Compound & Space group & Case & observed & Functional & Volume per atom [Å^3/atom] \\
\hline
zinc-blende GaAs & F-43m & +1% biaxial strain in the (110) plane & unstrained GaAs (F-43m): volume = 22.59 Å³/atom (diffraction) & SevenNet-0+D3(BJ) (machine-learned potential) & 23.2 \\
tetragonal CdSnS$_{2}$ & #123 & - & - & optB88-vdW & 22.7 \\